Calculated properties

crystal; space group; case; measured; functional; calculated smallest direct gap [eV]
tetragonal ScPO₄; No. 82; -; -; r2SCAN0; 7.842
platinum tin sulfide PtSn₂S₆; -; isolated sheet; -; hybrid DFT (HSE06); 2.765
rutile-type ZrO₂; -; +2.4% equibiaxial strain in (100); unstrained ZrO2 (monoclinic, P21/c): smallest direct gap = 5.3 eV (electron energy loss spectroscopy); HSE06@PBE; 5.421
CdGa₂O₄ spinel; -; -; band gap = 3.5 eV (powder, diffuse reflectance); PBE0@PBE; 4.007
ilmenite-type MgGeO3; R-3; at 2.5 GPa; MgGeO3 (Pbca) at ambient pressure: optical gap = 5.68 eV (polycrystal, 295 K, diffuse reflectance); DFT (r2SCAN); 5.050
monoclinic Cd₂Zr₂P₃Cl₃; No. 12; uniaxial [001] strain of +2%; -; DFT (LDA); 0.657
BaAl2TiO6; P4/mmm; -; -; hybrid DFT (HSE06); 1.727
orthorhombic tungsten molybdenum selenide W₃MoSe₈; No. 25; +3.6% axial strain along [010] at fixed cross-section; -; GFN1-xTB (tight binding); 1.494
cubic intermetallic RbAu; No. 221; -; -; HSE06@PBE; 2.015
monoclinic Sn₃GeO₈; No. 3; uniaxial [010] strain of -1%; -; rSCAN; 2.105
HgSiO3; C2/m; at 4 GPa; -; DFT-PBEsol; 0.543
rhombohedral ScHO₂; No. 166; -; -; DFT (LDA); 4.316
tetragonal strontium zirconium titanium oxide Sr₂ZrTiO₆; No. 87; under 6 GPa; -; r2SCANh; 4.033
trigonal PbTi₂SiO₈; No. 156; under 3 GPa; -; PBEsol0; 4.321
TiSiO4; Fmmm; -; -; PBEsol+U; 3.687
rhombohedral MgPbSSe; No. 160; (11-20) plane strained biaxially by -2.4%, remaining dimensions unchanged; -; HSE06@PBE; 1.589
hexagonal diamond Si; No. 194; -; Si (diamond structure, Fd-3m): smallest direct gap = 3.35 eV (at Gamma point); GW (G₀W₀@PBE); 1.573
rhombohedral Ge₉Si; No. 160; -; -; DFT (LDA); 0.199
InGaS2; R3m; -; -; HSE06@PBE; 1.649
hexagonal sodium lithium barium arsenide NaLiBa₂As₂; No. 189; -3% equibiaxial strain in (10-10); -; DFT-PBE; 0.564
rhombohedral strontium lead fluoride SrPbF₄; No. 166; +1% equibiaxial strain in (0001); -; DFT-PBE; 4.994
trigonal indium gallium telluride InGa₃Te₄; No. 156; uniaxial [1-100] strain of +1%; -; PBE0@PBE; 1.370
trigonal GeO₂; No. 152; under 6 GPa; GeO2 (rutile, P42/mnm) at ambient pressure: band gap = 4.68 eV; HSEsol; 5.579
α-Bi₂SeO₅; No. 39; uniaxial [001] strain of +1.5%; -; optB88-vdW; 2.852
wurtzite AlSb; P63mc; +2.4% biaxial strain in the (0001) plane, other dimensions held; unstrained AlSb (cubic): smallest direct gap = 2.3 eV (4.2 K, at the Γ point); GW (G₀W₀@LDA); 0.895
monoclinic scandium tantalum oxide ScTaO₄; No. 7; +1% equibiaxial strain in (010); -; DFT-PBEsol; 2.976
In2GaAlP4; P3m1; -; -; DFT-PBE; 0.675
calcite (CaCO₃); -; under 2 GPa; -; PBE0@PBE; 8.171
trigonal lanthanum yttrium lutetium oxide La₂YLuO₆; No. 156; -; -; WC; 3.477
baddeleyite-type TaNO; -; uniaxial [100] strain of -0.75%; unstrained TaNO (P21/c): smallest direct gap = 2.67 eV (powder, optical); HSE06@PBE; 3.467
Sr3PbTi2O9; P4/mmm; -; -; PBE0; 3.251
hexagonal K₃Cl₂I; No. 187; with the lattice vectors of Tl₃Cl₂I; -; HSE06@PBE; 4.266